Simulation summary

| compound | symmetry | system | method | result | measured |
|---|---|---|---|---|---|
| BaFe₂P₂ | I4/mmm, tetragonal | - | DFT-PBEsol | volumetric mass density 6.007 g/cm3; mean distance to the closest neighbouring atom 2.402 Å; cell length a 3.774 Å; lattice constant c 12.07 Å; mean distance between the iron site and the 4 closest atoms 2.179 Å | a = 3.84, c = 12.442 Å |
| ordered Zn₀.₇₅Hg₀.₂₅Te | P4̄3m, cubic | - | DFT-PBEsol | volumetric mass density 6.385 g/cm3; mean distance to the closest neighbouring atom 2.659 Å; cell length a 6.179 Å; average distance d_avg from Zn to the 4 nearest atoms 2.641 Å; average distance d_avg from Hg to the 4 nearest atoms 2.787 Å | - |
| B2 PdCu | Pm3̄m, cubic | biaxial ε∥ = -1.2%, (001) plane | DFT-PBEsol | volumetric mass density 10.89 g/cm3; mean distance to the closest neighbouring atom 2.563 Å; shortest Cu–neighbor distance in the first coordination shell 2.563 Å; d_max from Cu to its first coordination shell 2.563 Å; strain perpendicular to the (001) plane 2.121 % | - |
| ordered Ga₀.₂₅Al₀.₇₅As | P4̄3m, cubic | - | DFT-PBEsol | volumetric mass density 4.066 g/cm3; mean distance to the closest neighbouring atom 2.461 Å; cell length a 5.687 Å; mean distance between the gallium site and the 4 closest atoms 2.470 Å | - |
| Sr2CaN2 | I4/mmm | - | DFT-r2SCAN | volumetric mass density 3.613 g/cm3; mean distance to the closest neighbouring atom 2.456 Å; cell length a 3.823 Å; lattice constant c 15.31 Å; mean distance between the calcium site and the 2 closest atoms 2.297 Å | - |
| rock salt CaSe | Fm3̄m, cubic | +1% [001] uniaxial strain | DFT-PBEsol | volumetric mass density 3.896 g/cm3; mean distance to the closest neighbouring atom 2.927 Å; shortest Se–neighbor distance in the first coordination shell 2.927 Å; d_max from Se to its first coordination shell 2.961 Å; average Poisson strain -0.135 % | unstrained CaSe (cubic, Fm-3m): density = 3.8 g/cm³ (298 K) |
| hexagonal close-packed Ti | - | - | DFT-PBEsol | volumetric mass density 4.767 g/cm3; mean distance to the closest neighbouring atom 2.837 Å; cell length a 2.899 Å; lattice constant c 4.582 Å; mean distance between the titanium site and the 12 closest atoms 2.868 Å | density = 4.5 g/cm³ (wire), a = 2.951, c = 4.685 Å (hexagonal) |
| Ti4C3N | Pm-3m | - | DFT-PBEsol | volumetric mass density 5.156 g/cm3; mean distance to the closest neighbouring atom 2.134 Å; cell length a 4.269 Å; average distance d_avg from C to the 6 nearest atoms 2.134 Å; average distance d_avg from N to the 6 nearest atoms 2.134 Å | - |
| CdS | P6₃mc, hexagonal | - | DFT-PBEsol | volumetric mass density 4.835 g/cm3; mean distance to the closest neighbouring atom 2.525 Å; cell length a 4.127 Å; lattice constant c 13.46 Å; mean distance between the cadmium site and the 4 closest atoms 2.526 Å | CdS (phase not stated): density = 4.82 g/cm³ (single crystal, hexagonal, class 6mm) |
| cubic Li₂S | - | - | DFT-PBEsol | volumetric mass density 1.652 g/cm3; mean distance to the closest neighbouring atom 2.466 Å | density = 1.66 g/cm³ (given as specific gravity) |
| cubic SrF₂ | Fm3̄m, cubic | biaxial ε∥ = -3.6%, (001) plane | DFT-PBEsol | volumetric mass density 4.548 g/cm3; mean distance to the closest neighbouring atom 2.463 Å; shortest Sr–neighbor distance in the first coordination shell 2.463 Å; d_max from Sr to its first coordination shell 2.463 Å; strain perpendicular to the (001) plane 2.915 % | unstrained SrF2 (fluorite, Fm-3m): density = 4.25 g/cm³ (directly measured, not X-ray density) |
| HfTiN2 | P4/nmm | 2 + 2 superlattice | DFT-PBEsol | volumetric mass density 10.06 g/cm3; mean distance to the closest neighbouring atom 2.097 Å; cell length a 3.102 Å; lattice constant c 8.732 Å; average distance d_avg from Hf to the 6 nearest atoms 2.204 Å; average distance d_avg from Ti to the 6 nearest atoms 2.177 Å | - |
| Ag2CuIn | I-4m2 | - | DFT-PBEsol | volumetric mass density 9.964 g/cm3; mean distance to the closest neighbouring atom 2.841 Å; cell length a 4.070 Å; lattice constant c 7.929 Å; mean distance between the indium site and the 12 closest atoms 2.853 Å | - |
| NbTaW2 | P4/mmm | - | DFT-PBEsol | volumetric mass density 16.15 g/cm3; mean distance to the closest neighbouring atom 2.777 Å; cell length a 4.538 Å; lattice constant c 3.203 Å; mean distance between the niobium site and the 8 closest atoms 2.777 Å | - |
| Ca₃Ga₃Sn₂GeH₃ | R3, rhombohedral | - | DFT-PBEsol | volumetric mass density 4.750 g/cm3; mean distance to the closest neighbouring atom 2.112 Å; cell length a 7.371 Å; lattice constant c 14.32 Å; average distance d_avg from Ge to the 3 nearest atoms 2.460 Å; average distance d_avg from Sn to the 3 nearest atoms 2.630 Å | - |
| Sr₃NBi | Pm3̄m, cubic | - | DFT-PBEsol | volumetric mass density 5.806 g/cm3; mean distance to the closest neighbouring atom 2.804 Å; cell length a 5.180 Å; mean distance between the strontium site and the 2 closest atoms 2.590 Å | a = 5.207 Å (Guinier powder XRD) |